First-principles data

crystal & symmetry & functional & result & experiment \\
\hline
Pd2As & P-62m & r2SCAN & average volume per atom 15.6 Å³/atom & Pd2As (Cmc21): volume = 14.98 Å³/atom (diffraction) \\
NbAlB4 & #191 & r2SCAN & formation energy per atom -0.41 eV per atom & - \\
La3Ge2N6 & #139 & r2SCAN & density ρ 6.95 g/cm^3; E_hull (compound itself excluded from the hull) 171 meV atom⁻¹; atomisation energy per atom 5.23 eV per atom; electronic density of states at the Fermi level N(EF) 0.23 per eV per atom & - \\
BO2-terminated Au/BaZrO3 interface at +0% strain with an interlayer of Ru and with Ca in the interfacial region of the oxide & - & PBEsol & interface separation work (W_sep) 3.23 J m-2 & - \\